[PBEsol] hexagonal diamond Si (P63/mmc), -3.6% biaxial strain in the (11-20) plane: atomic volume = 19 Å³/atom; vs experiment: unstrained Si (Fd-3m): volume 20.02 Å³/atom (298 K, diffraction)
[GAM] Hf₂MgB₆ (#191): atomic volume = 9 Å³/atom